* MoAl5 (R-3c, rhombohedral): r2SCAN atomic volume 15 Å^3/atom [experimental value: volume = 15.47 Å³/atom (diffraction)]
* CaAl2O4 (Cmcm, orthorhombic): PBEsol calculated electronic band gap 4.4 eV
* SiO2 (C2/m): r2SCAN calculated electronic band gap 6.9 eV [experimental value: SiO2 (phase not stated): band gap = 9.0 eV (indirect)]
* GaAl4P2As3 (R3m, rhombohedral): r2SCAN average electron effective mass 0.34 m₀
* cubic HgTe (F-43m, cubic), +2.4% biaxial strain in (001), no Poisson relaxation: CAM-B3LYP (remark: doubtful: the run may have ended in a false, metastable or unconverged electronic or spin state) elastic strain energy 19.31 meV per atom, average in-plane stress (tensile positive) 1.818 GPa
* RbAg2H2F (I4/mmm, tetragonal): r2SCAN ρ 5.287 g/cm³, avg. NN distance rNN 2.027 Å, a-axis lattice constant 3.664 Å, c lattice constant 15.08 Å, mean bond length between the Ag site and its 6 nearest neighbours 2.525 Å
* Ti2SnGeO8 (Cmmm, orthorhombic), constrained to the Hf2SnGeO8 lattice: DSH calculated electronic band gap 3.5 eV
* HfSnS4 (I-4): r2SCAN+rVV10 average electron effective mass 0.61 m₀
* ordered HfS1.5Se0.5 (Pm, monoclinic), (100)-plane biaxial strain: -0.75%: HSE06+D3 calculated Eg (direct) 1.615 eV, elastic strain energy 1.478 meV per atom, average in-plane stress (tensile positive) -1.254 GPa
* VMo2P3 (R32, rhombohedral): PBEsol bulk modulus K 221 GPa
* GaAsO3 (R3m): PBEsol average electron effective mass 0.36 m₀
* GeSiC (P3m1), at 12 GPa: r2SCAN a-axis lattice constant 3.244 Å, c lattice constant 8.532 Å, ρ 4.814 g/cm³, avg. NN distance rNN 1.921 Å, min. Ge–1NN distance 1.933 Å, longest center-to-vertex distance in the Ge coordination polyhedron 1.983 Å
* VH (Cccm, orthorhombic), constrained to the TaH lattice: HSE06 D(E) averaged from about 0.2 eV below to about 0.2 eV above EF 0.247 states/eV per atom, average electron speed at the Fermi level 4.982 10⁵ m/s
* stannite-type Cu2CdSnSe4, -3.6% biaxial strain in (100), no Poisson relaxation: HSE06 calculated Eg (direct) 0.789 eV, elastic strain energy 27.41 meV per atom, average in-plane stress (tensile positive) -5.276 GPa [experimental value: unstrained Cu2CdSnSe4 (I-42m): band gap = 0.96 eV]
* WPt (Pmma, orthorhombic), constrained to the TaPt lattice: HISS+SOC D(E) averaged from about 0.2 eV below to about 0.2 eV above EF 0.375 states/eV per atom, average electron speed at the Fermi level 5.825 10⁵ m/s
* Zr4InO2Se (P-6m2): SevenNet-0 (machine-learned potential) formation enthalpy -1.5 eV/atom